DFT results

* kotulskite (palladium monotelluride) (P63/mmc, no. 194), +1.2% biaxial strain in the (10-10) plane: r2SCAN mean atomic volume 21.9 A^3/atom; vs measured: unstrained PdTe (P63/mmc): volume = 21.17 Å³/atom (diffraction)
* KZn2GaSe4 (I-4, no. 82): HSE06 mean atomic volume 27.1 A^3/atom
* LiGaSeS (I212121): r²SCAN+D4 mean atomic volume 21.3 A^3/atom
* Ag2CdSiS4 (Pmn21, no. 31), -2.4% biaxial strain in the (010) plane: r2SCAN mean atomic volume 21.8 A^3/atom